SrBi2Ta2O9 (I4/mmm) was studied in r2SCAN meta-GGA, where its a-axis lattice constant equals 3.911 Å, its cell length c equals 24.70 Å, its crystal density equals 8.891 g cm⁻³, its average nearest-neighbor distance equals 2.107 Å, its shortest O–neighbor distance in the first coordination shell equals 1.884 Å and its longest O bond length in the first coordination shell equals 2.307 Å. Measurements on it find a = 3.927, c = 25.142 Å (diffraction). Measurements on SrBi2Ta2O9 (Cmc21) find a density of 8.801 g/cm³ (from XRD lattice parameters).

Cu2InGaO4 (P-3m1) was studied in DFT (PBE), where its a-axis lattice constant equals 3.190 Å, its cell length c equals 11.68 Å, its crystal density equals 6.063 g cm⁻³ and its average nearest-neighbor distance equals 1.927 Å.

rhombohedral AlSSeTl (R3m) (under biaxial strain of +2.25% in the (0001) plane) was studied in DFT (PBEsol), where its a-axis lattice constant equals 3.737 Å, its cell length c equals 22.24 Å, its crystal density equals 6.340 g cm⁻³, its average nearest-neighbor distance equals 2.689 Å, its shortest Se–neighbor distance in the first coordination shell equals 2.580 Å and its longest Se bond length in the first coordination shell equals 2.580 Å.

Within DFT (PBE), MnP-type GePt is found to have an a-axis lattice constant of 5.832 Å, a unit cell dimension b of 3.743 Å, a cell length c of 6.185 Å, a crystal density of 13.17 g cm⁻³, an average nearest-neighbor distance of 2.512 Å and a min. NN distance for Pt of 2.512 Å. Measurements on it find a = 5.75, b = 3.72, c = 6.11 Å (powder, X-ray diffraction, on the paper's own axes).